Task: estimate the HSE06 result for Cr3Al (No. 223) (remark: doubtful: it includes the strain energy of another functional's geometry).
Answer: E_f 0.79 eV atom⁻¹

Q: What does r2SCAN give for SrCa5Ir2O12 (No. 1)?
A: The magnetic moment is 0.30 μ_B/atom.

Q: What does LDA give for A15 Cr3Pt?
A: The volume per atom is 12.0 Å³ per atom.
When it is measured, the volume is 13.03 Å³/atom (diffraction).

Q: What does LDA (VWN) give for Cu5Sn (No. 155)?
A: The calculated bandgap is 0.00 eV.
Experimentally, Cu5Sn (phase not stated) has a band gap of 0 eV (metallic, no gap).

Task: estimate the HLE16 result for delafossite AgAlO2 (No. 166) (ε_[11-20] = -0.75%, uniaxial).
Answer: E_onset (α = 10 μm⁻¹) 3.747 eV, reflectance at 589 nm 12.52 %, optical constant n at 589 nm 2.095, extinction coefficient at 589 nm 0.000, optical constant n at 193 nm 1.241 and extinction coefficient at 193 nm 1.034

Task: estimate the r2SCAN result for Cu8Al (No. 139).
Answer: volume per atom 11.7 Å³ per atom

Q: What does HSE06 give for Nb2MoSe4Te2 (No. 156)?
A: The magnetic moment is 0.22 μ_B/atom.

Task: estimate the r²SCAN+rVV10 result for Na2IrF6 (P-31m) (at 10 GPa).
Answer: magnetic moment 0.11 μ_B/atom

Q: What does SG4 give for RbVN2 (Fd-3m) (on the lattice of CsVN2)?
A: The polycrystalline shear modulus in the Voigt-Reuss-Hill approximation is 37.26 GPa, the isotropic Young's modulus in the Voigt–Reuss–Hill (VRH) scheme is 99.55 GPa, the single-crystal elastic constant C11 is 131.9 GPa, the single-crystal elastic constant C12 is 85.64 GPa and the single-crystal elastic constant C44 is 51.25 GPa.

Q: What does PBEsol+DMFT give for NaFeSb2O6 (No. 146) (at the lattice parameters of NaFeBi2O6)?
A: The max. long-lived d moment (PM state) is 4.746 μB and the largest instantaneous d-electron local moment is 4.770 μB.

Task: estimate the r2SCAN result for famatinite Cu3SbS4 (I-42m) (-0.8% uniaxial strain along [110]).
Answer: length of lattice vector a 5.349 Å, c-axis lattice parameter 10.80 Å, density 4.737 g/cm³, mean NN distance 2.305 Å, minimum first-shell distance around S 2.285 Å and largest S–ligand distance in the first coordination shell 2.439 Å
When unstrained Cu3SbS4 (famatinite, I-42m) is measured, a = 5.385, c = 10.754 Å (300 K) and the density is 4.66 g/cm³.

Task: estimate the PBEsol result for Cd3Al2Se6 (No. 146).
Answer: directionally averaged hole effective mass (harmonic mean) 0.509 m0

Task: estimate the SCAN result for Pb2HgSnS4 (No. 25).
Answer: DOS within ~0.2 eV of EF 0.098 states/eV per atom

Q: What does HSEsol give for PbCdSnTe3 (P3m1) (+3.6% biaxial strain in the (0001) plane)?
A: The calculated bandgap is 0.37 eV.

Q: What does optB86b-vdW give for TaGe2 (I4/mmm)?
A: The calculated bandgap is 0.00 eV.
In the lab, TaGe2 (C40, P6222) shows a band gap of 0 eV (a metal, no gap).

Task: estimate the rSCAN result for HfGeSi2O8 (No. 143) (remark: doubtful: it includes the strain energy of another functional's geometry).
Answer: E_f -2.84 eV atom⁻¹

Q: What does r2SCAN give for ordered Hf0.25Zr0.75O2 (No. 121) (+0.75% equibiaxial strain in (100))?
A: The volume per atom is 11.4 Å³ per atom.

Task: estimate the LDA result for VSiSe (No. 129).
Answer: volume per atom 15.6 Å³ per atom

Q: What does SCAN give for Cd2Sn2STe3 (P4/mmm)?
A: The E_f is -0.29 eV atom⁻¹.

Q: What does MS2 give for ZnGa6Al (No. 123) (pressurized to 10 GPa)?
A: The DOS within ~0.2 eV of EF is 0.371 states/eV per atom.

Q: What does HSE06 give for Ti2TaS6 (No. 12)?
A: The calculated bandgap is 0.00 eV.

Task: estimate the LDA result for ZrCo2Sb2 (No. 164).
Answer: DOS within ~0.2 eV of EF 0.799 states/eV per atom

Task: estimate the HISS result for Zr3Pd4In2 (No. 164) (pressurized to 9 GPa).
Answer: DOS within ~0.2 eV of EF 0.334 states/eV per atom

Task: estimate the r2SCAN result for Mn2PtPdNi2 (No. 123) (pressurized to 4 GPa).
Answer: DOS within ~0.2 eV of EF 0.553 states/eV per atom, spin polarisation of the electronic states near the Fermi level -43.47 % and maximum spin magnetic moment on a single atom 3.919 μB

Task: estimate the r2SCAN result for VPtAl (P63/mmc).
Answer: E_f -0.73 eV atom⁻¹

Task: estimate the r2SCAN result for Y5ScFe2O2 (Amm2) (on the lattice of Y5ScGa2O2).
Answer: magnetic moment 0.32 μ_B/atom

Q: What does PBEsol+DMFT give for LiBa2RuO6 (No. 139) (at the lattice parameters of LiSr2RuO6)?
A: The max. long-lived d moment (PM state) is 0.370 μB, the largest instantaneous d-electron local moment is 1.722 μB and the effective mass enhancement is 1.195.

Task: estimate the MACE-MPA-0 (machine-learned potential) result for Lu2AsTe (No. 194) (at the lattice parameters of Sc2AsTe).
Answer: bulk modulus B0 113 GPa

Q: What does r2SCAN give for ZnO (No. 156) (ε_[11-20] = +1.2%, uniaxial)?
A: The length of lattice vector a is 3.225 Å, the c-axis lattice parameter is 13.10 Å, the density is 5.674 g/cm³, the mean NN distance is 1.977 Å, the minimum first-shell distance around O is 1.975 Å and the largest O–ligand distance in the first coordination shell is 1.980 Å.
Experimentally, unstrained ZnO (hexagonal (6mm), P63mc) has a density of 5.68 g/cm³ (single crystal).

Task: estimate the WC result for LuTlSe2 (No. 166).
Answer: calculated Eg (direct) 1.622 eV

Q: What does r2SCAN give for CdH2F4 (No. 70)?
A: The Debye temperature from elastic constants is 352.4 K.

Task: estimate the r2SCAN result for β-AgGaO2 (-1% equibiaxial strain in (100)).
Answer: electron effective mass m* 0.24 m0